[PET-OMat-S (machine-learned potential)] LaSc2N3 (P-3m1, trigonal): bulk modulus = 155 GPa
[PBE] ordered GaP0.5As0.5 (Pmc21, orthorhombic), under uniaxial strain of +1.2% in the [010] direction: average volume per atom = 22.4 Å3/atom
[PBEsol0] wurtzite ZnTe (P63mc): calculated band gap = 2.59 eV [lab value: ZnTe (P63mc): band gap 2.3 eV (nanostructure, micro-photoluminescence of single nanowires at room temperature)]
[PBE] Cu4Zn4AsP3 (P-43m): average volume per atom = 15.8 Å3/atom
[PBEsol] HfNb2MoN4 (P2/m, monoclinic): density = 10.07 g/cm^3, average nearest-neighbor distance = 2.204 Å, lattice parameter a = 5.037 Å, lattice constant b = 2.925 Å, unit-cell edge length c = 5.777 Å, ∠(a, c) of the conventional cell = 90.08 deg
[r²SCAN] SnMoS2Se2 (Cm): calculated band gap = 0.00 eV
[PET-OMat-S (machine-learned potential)] double perovskite strontium magnesium molybdate (I4/m, tetragonal): softest optical mode frequency at q = 0 (negative if unstable) = 37.94 cm⁻¹
[r2SCAN+D3(BJ)] PbSnP2 (R3m, rhombohedral), +4.5% biaxial strain in (0001), no Poisson relaxation: strain energy = 35.48 meV atom⁻¹, average of the two in-plane principal stresses (tension taken as positive) = 3.824 GPa
[rev-vdW-DF2] GaAlB2N4 (P-6m2, hexagonal): formation energy = -0.25 eV/atom
[MACE-MPA-0 (machine-learned potential)] HfGeSi2O8 (Cmm2, orthorhombic): formation energy = -2.66 eV/atom
[r²SCAN] Ca3VO4 (Pm-3m, cubic): θD^el = 680.7 K
[Tersoff (force field)] ordered Ge0.3Si0.7 (R3m, rhombohedral): average volume per atom = 20.8 Å3/atom